PET-MAD-S 1.6 (machine-learned potential) gives MoAsP (No. 13) (remark: without LO-TO splitting) a highest-frequency Γ mode without LO–TO splitting of 378 cm^-1.
DFT (LDA) predicts that α-diiron trioxide has a density of states within about 0.2 eV of the Fermi energy of 1.304 states/eV per atom, a spin polarisation of the electronic states near the Fermi level of -26.74 % and a largest local spin magnetic moment μ_spin of 2.855 μ_B. Measurements on it find an ordered moment of 4.6 μB (for Fe).
PBEsol+SOC gives CaV7O12 (No. 204) a density of states within about 0.4 eV of the Fermi energy of 0.770 states/eV per atom, a largest local spin magnetic moment μ_spin of 2.082 μ_B and a highest atom-resolved orbital moment mL in absolute value of 0.072 μ_B.
PBEsol+SOC predicts that chromium diarsenide (CrAs2) (No. 12) has a density of states within about 0.2 eV of the Fermi energy of 0.477 states/eV per atom.
TM gives VAu (No. 221) a magnetic moment per atom of 1.17 μ_B/atom.
DFT-PBEsol gives aluminium orthovanadate (AlVO4) (No. 141) a static dielectric constant of 10.3.
rVV10 gives ludlockite PbFe4As10O22 ((001) biaxial strain, ε = +1%) (remark: not the ground state) a volume per atom of 15.3 A^3/atom. Experiment gives unstrained PbFe4As10O22 (P-1) a volume of 15.02 Å³/atom (diffraction).
PBEsol0 predicts that Sr2MnWO6 (No. 14) (+2.4% (100) biaxial strain, out-of-plane dimension fixed) (remark: not the ground state) has a largest local spin magnetic moment μ_spin of 4.455 μ_B. When unstrained Sr2MnWO6 (P21/c) is measured, the ordered moment is 4.54 μB (for Mn, 2.4 K, neutron powder diffraction).
SevenNet-0 (machine-learned potential) gives MnFe3Te4 (No. 111) an enthalpy of formation of 0.12 eV atom⁻¹.
PET-MAD-S 1.6 (machine-learned potential) predicts that CaYZn2Ga4 (No. 38) has a Voigt–Reuss–Hill shear modulus of 23.67 GPa, a Young's modulus (Voigt–Reuss–Hill average) of 63.26 GPa, a Hill-averaged Poisson ratio of 0.336, a longitudinal wave velocity of the polycrystalline aggregate of 4.030 km/s, an isotropic aggregate VS of 2.002 km/s and a ΘD (elastic) of 251.0 K.
r²SCAN+D3(BJ) gives BiH3 (No. 40) (remark: doubtful: it relaxed to a cell whose proportions differ from the given one's by over 8%) a volume per atom of 17.9 A^3/atom.
GFN1-xTB (tight binding) gives TaW3Se8 (Imm2) (+1.5% uniaxial strain along [100], other dimensions held) a density of states within about 0.4 eV of the Fermi energy of 0.346 states/eV per atom, a strain-induced change in total energy of 2.212 meV atom⁻¹ and a uniaxial tensile stress (negative in compression) of 2.470 GPa.